Fe2CoNi (P4/mmm) by EAM (force field) => VRH shear modulus G 54.23 GPa, Hill Young's modulus EH 145.9 GPa, elastic stiffness constant C11 177.3 GPa, elastic stiffness constant C12 145.8 GPa, elastic stiffness constant C13 146.5 GPa, elastic stiffness constant C33 177.9 GPa
Cd2SeTe (P3m1) by Stillinger-Weber (force field) => VRH shear modulus G 24.31 GPa, Hill Young's modulus EH 62.29 GPa, elastic stiffness constant C11 80.80 GPa, elastic stiffness constant C12 32.26 GPa, elastic stiffness constant C13 28.70 GPa, elastic stiffness constant C33 86.11 GPa
WAs2 (P63/mmc) by DFT (PBEsol) (remark: doubtful) => VRH shear modulus G 49.05 GPa, Hill Young's modulus EH 128.8 GPa, elastic stiffness constant C11 146.5 GPa, elastic stiffness constant C12 76.75 GPa, elastic stiffness constant C13 85.89 GPa, elastic stiffness constant C33 301.3 GPa
Ta3Ge5 (Pmmm) by PET-OMat-S (machine-learned potential) => VRH shear modulus G 62.69 GPa, Hill Young's modulus EH 163.3 GPa, Poisson's ratio (Voigt–Reuss–Hill average) 0.303, polycrystalline longitudinal sound velocity 4.489 km/s, S-wave velocity of the polycrystalline material 2.388 km/s, Debye temperature derived from elastic moduli 308.3 K
InSe (Pnnm), on the lattice of InS by PET-OMAD-S (machine-learned potential) => VRH shear modulus G 18.59 GPa, Hill Young's modulus EH 50.23 GPa, highest zone-center phonon frequency of the computed cell 243.0 cm^-1, Poisson's ratio (Voigt–Reuss–Hill average) 0.351, polycrystalline longitudinal sound velocity 3.406 km/s, S-wave velocity of the polycrystalline material 1.632 km/s
Sr2AlNbO6 (P4/mmm) by SevenNet-l3i5 (machine-learned potential) => VRH shear modulus G 97.06 GPa, Hill Young's modulus EH 242.6 GPa, elastic stiffness constant C11 324.0 GPa, elastic stiffness constant C12 101.0 GPa, elastic stiffness constant C13 97.84 GPa, elastic stiffness constant C33 231.7 GPa
Cd2HgSe3 (P3m1) by DFT (LDA) (remark: doubtful) => VRH shear modulus G 12.35 GPa, Hill Young's modulus EH 34.86 GPa, elastic stiffness constant C11 90.07 GPa, elastic stiffness constant C12 59.14 GPa, elastic stiffness constant C13 50.96 GPa, elastic stiffness constant C33 85.69 GPa
K2TaSbO6 (P4/mmm) by SevenNet-l3i5 (machine-learned potential) => VRH shear modulus G 112.9 GPa, Hill Young's modulus EH 274.6 GPa, Poisson's ratio (Voigt–Reuss–Hill average) 0.216, polycrystalline longitudinal sound velocity 7.163 km/s, S-wave velocity of the polycrystalline material 4.310 km/s, Debye temperature derived from elastic moduli 603.0 K
ZrHfN2 (P4/mmm) by MACE-MPA-0 (machine-learned potential) => VRH shear modulus G 124.4 GPa, Hill Young's modulus EH 322.9 GPa, elastic stiffness constant C11 418.9 GPa, elastic stiffness constant C12 224.9 GPa, elastic stiffness constant C13 151.0 GPa, elastic stiffness constant C33 507.8 GPa
HgMg7S6Te2 (P3m1) by SevenNet-0 (machine-learned potential) => VRH shear modulus G 16.34 GPa, Hill Young's modulus EH 43.73 GPa, elastic stiffness constant C11 68.15 GPa, elastic stiffness constant C12 37.95 GPa, elastic stiffness constant C13 29.01 GPa, elastic stiffness constant C33 76.47 GPa
In4As3Sb (Pmm2) by PET-OMat-S (machine-learned potential) => VRH shear modulus G 22.87 GPa, Hill Young's modulus EH 58.60 GPa, Poisson's ratio (Voigt–Reuss–Hill average) 0.281, hardness (Vickers, empirical estimate) 3.453 GPa, polycrystalline longitudinal sound velocity 3.750 km/s, S-wave velocity of the polycrystalline material 2.069 km/s
Ba2SrTi3O9 (Pmm2) by rigid-ion Morse (force field) (remark: doubtful) => VRH shear modulus G 89.55 GPa, Hill Young's modulus EH 227.4 GPa, elastic stiffness constant C11 234.7 GPa, elastic stiffness constant C12 131.1 GPa, elastic stiffness constant C13 128.7 GPa, elastic stiffness constant C33 233.4 GPa
Mg2AsCl (P3m1) by MACE-MPA-0+D3(BJ) (machine-learned potential) => VRH shear modulus G 14.11 GPa, Hill Young's modulus EH 38.75 GPa, elastic stiffness constant C11 77.87 GPa, elastic stiffness constant C12 44.67 GPa, elastic stiffness constant C13 28.97 GPa, elastic stiffness constant C33 98.90 GPa
Co3Cu (P-6m2) by PET-OMat-S (machine-learned potential) => VRH shear modulus G 76.20 GPa, Hill Young's modulus EH 199.2 GPa, elastic stiffness constant C11 294.5 GPa, elastic stiffness constant C12 138.8 GPa, elastic stiffness constant C13 91.95 GPa, elastic stiffness constant C33 313.1 GPa
fluorite-type PtSn2 (Fm-3m) by MACE-MPA-0 (machine-learned potential) => VRH shear modulus G 23.66 GPa, Hill Young's modulus EH 64.86 GPa, elastic stiffness constant C11 132.1 GPa, elastic stiffness constant C12 59.41 GPa, elastic stiffness constant C44 17.63 GPa
Co2Ni3Si10 (Immm) by PET-OMat-S (machine-learned potential) => VRH shear modulus G 48.81 GPa, Hill Young's modulus EH 131.9 GPa, Poisson's ratio (Voigt–Reuss–Hill average) 0.351, polycrystalline longitudinal sound velocity 6.600 km/s, S-wave velocity of the polycrystalline material 3.159 km/s, Debye temperature derived from elastic moduli 449.7 K
GdGa3O6 (Cm) by MACE-MPA-0+D3(BJ) (machine-learned potential) => VRH shear modulus G 42.46 GPa, Hill Young's modulus EH 114.7 GPa
ScBi2TiO6 (R3) by SevenNet-l3i5 (machine-learned potential) => VRH shear modulus G 30.97 GPa, Hill Young's modulus EH 77.93 GPa, elastic stiffness constant C11 123.7 GPa, elastic stiffness constant C12 62.26 GPa, elastic stiffness constant C13 24.89 GPa, elastic stiffness constant C33 60.69 GPa
rock salt SnTe by DFT (r2SCAN) => VRH shear modulus G 30.95 GPa, Hill Young's modulus EH 75.35 GPa, elastic stiffness constant C11 127.2 GPa, elastic stiffness constant C12 3.00 GPa, elastic stiffness constant C44 18.64 GPa, Poisson's ratio (Voigt–Reuss–Hill average) 0.217 [measured: shear modulus = 20.8 GPa (isotropic average of measured elastic constants), Young's modulus = 51.2 GPa (ultrasonic pulse echo), C11 = 112.5 GPa (298 K), C12 = 2.1 GPa (298 K), C44 = 11.72 GPa (298 K), Poisson's ratio = 0.3 (ultrasonic pulse echo)]
SnGe2 (P3m1) by GFN1-xTB (tight binding) => VRH shear modulus G 24.65 GPa, Hill Young's modulus EH 65.62 GPa, elastic stiffness constant C11 97.78 GPa, elastic stiffness constant C12 48.73 GPa, elastic stiffness constant C13 44.65 GPa, elastic stiffness constant C33 112.3 GPa
3R graphite (C), initial symmetry C2/m by rVV10 => VRH shear modulus G 113.0 GPa, Hill Young's modulus EH 273.2 GPa, elastic stiffness constant C11 1037 GPa, elastic stiffness constant C12 182.0 GPa, elastic stiffness constant C13 -4.07 GPa, elastic stiffness constant C33 42.20 GPa [measured: C (diamond, Fd-3m): shear modulus = 535.7 GPa, Young's modulus = 1100 GPa]
Al (Fm-3m) by DFT (LDA) (remark: doubtful) => VRH shear modulus G 37.91 GPa, Poisson's ratio (Voigt–Reuss–Hill average) 0.305, polycrystalline longitudinal sound velocity 6.862 km/s, S-wave velocity of the polycrystalline material 3.631 km/s, Debye temperature derived from elastic moduli 483.8 K [measured: shear modulus = 26.2 GPa (high purity, annealed), Poisson's ratio = 0.34, longitudinal speed of sound = 6.42 km/s (polycrystal, 295 K), transverse speed of sound = 3.04 km/s (polycrystal, 295 K), Debye temperature = 428 K (referred to 0 K)]
La2FeAlO6 (Fm-3m) by MACE-MPA-0 (machine-learned potential) => VRH shear modulus G 97.46 GPa, Hill Young's modulus EH 243.4 GPa, elastic stiffness constant C11 276.9 GPa, elastic stiffness constant C12 103.8 GPa, elastic stiffness constant C44 105.5 GPa, Poisson's ratio (Voigt–Reuss–Hill average) 0.249
fcc In by MACE-MPA-0 (machine-learned potential) => VRH shear modulus G 3.27 GPa, Hill Young's modulus EH 9.46 GPa, elastic stiffness constant C11 31.06 GPa, elastic stiffness constant C12 28.15 GPa, elastic stiffness constant C44 5.58 GPa, Poisson's ratio (Voigt–Reuss–Hill average) 0.446 [measured: In (tetragonal, I4/mmm): shear modulus = 3.8 GPa, Young's modulus = 10.5 GPa, Poisson's ratio = 0.45]
Al4N3P (Amm2) by PET-OMat-S (machine-learned potential) => VRH shear modulus G 77.36 GPa, Hill Young's modulus EH 196.0 GPa, Poisson's ratio (Voigt–Reuss–Hill average) 0.267, hardness (Vickers, empirical estimate) 11.68 GPa, polycrystalline longitudinal sound velocity 9.132 km/s, S-wave velocity of the polycrystalline material 5.148 km/s
ScAlO3 (R3c) by SevenNet-0+D3(BJ) (machine-learned potential) => VRH shear modulus G 97.51 GPa, Hill Young's modulus EH 250.2 GPa, elastic stiffness constant C11 364.8 GPa, elastic stiffness constant C12 169.3 GPa, elastic stiffness constant C13 114.7 GPa, elastic stiffness constant C33 250.7 GPa [measured: ScAlO3 (perovskite, Pnma): shear modulus = 140 GPa (isotropic aggregate)]
LaZnGa (P-6m2) by SevenNet-0 (machine-learned potential) => VRH shear modulus G 10.37 GPa, Hill Young's modulus EH 29.20 GPa, elastic stiffness constant C11 87.36 GPa, elastic stiffness constant C12 64.45 GPa, elastic stiffness constant C13 48.06 GPa, elastic stiffness constant C33 45.31 GPa
CoFeNi (P3m1) by EAM (force field) => VRH shear modulus G 55.82 GPa, Hill Young's modulus EH 149.6 GPa, elastic stiffness constant C11 274.1 GPa, elastic stiffness constant C12 114.7 GPa, elastic stiffness constant C13 82.63 GPa, elastic stiffness constant C33 298.0 GPa [measured: CoFeNi (alloy, Fm-3m): shear modulus = 65 GPa (isotropic average from single-crystal sound velocities); CoFeNi (fcc, Fm-3m): Young's modulus = 162.3 GPa (tensile test)]
Pt2Mg3 (P6_3/mmc) by PET-OMAD-S (machine-learned potential) => VRH shear modulus G 21.26 GPa, Hill Young's modulus EH 58.43 GPa, elastic stiffness constant C11 92.82 GPa, elastic stiffness constant C12 65.08 GPa, elastic stiffness constant C13 62.63 GPa, elastic stiffness constant C33 142.8 GPa
Cs2Cd3N2Se (P6/mmm) by DFT (PBE) (remark: doubtful) => VRH shear modulus G 4.37 GPa, Hill Young's modulus EH 12.26 GPa, elastic stiffness constant C11 56.56 GPa, elastic stiffness constant C12 52.16 GPa, elastic stiffness constant C13 3.45 GPa, elastic stiffness constant C33 16.91 GPa
HfNb6N7 (R-3m) by PET-OMat-S (machine-learned potential) => VRH shear modulus G 94.59 GPa, Hill Young's modulus EH 253.8 GPa, elastic stiffness constant C11 386.0 GPa, elastic stiffness constant C12 191.2 GPa, elastic stiffness constant C13 227.8 GPa, elastic stiffness constant C33 338.0 GPa
R8 Ge (R-3) by PET-OMAD-S (machine-learned potential) => VRH shear modulus G 36.78 GPa, Hill Young's modulus EH 91.19 GPa, energy with respect to the hexagonal diamond structure 104.2 meV/atom, Poisson's ratio (Voigt–Reuss–Hill average) 0.240, hardness (Vickers, empirical estimate) 5.553 GPa, polycrystalline longitudinal sound velocity 4.262 km/s [measured: Ge (Fd-3m): shear modulus = 54.5 GPa (isotropic aggregate from single-crystal elastic data), Young's modulus = 130.3 GPa (298 K, quasi-isotropic), Poisson's ratio = 0.27 (298 K), Knoop hardness = 750 kgf/mm² (25 g load, orientation-dependent), longitudinal speed of sound = 5.5 km/s (single crystal)]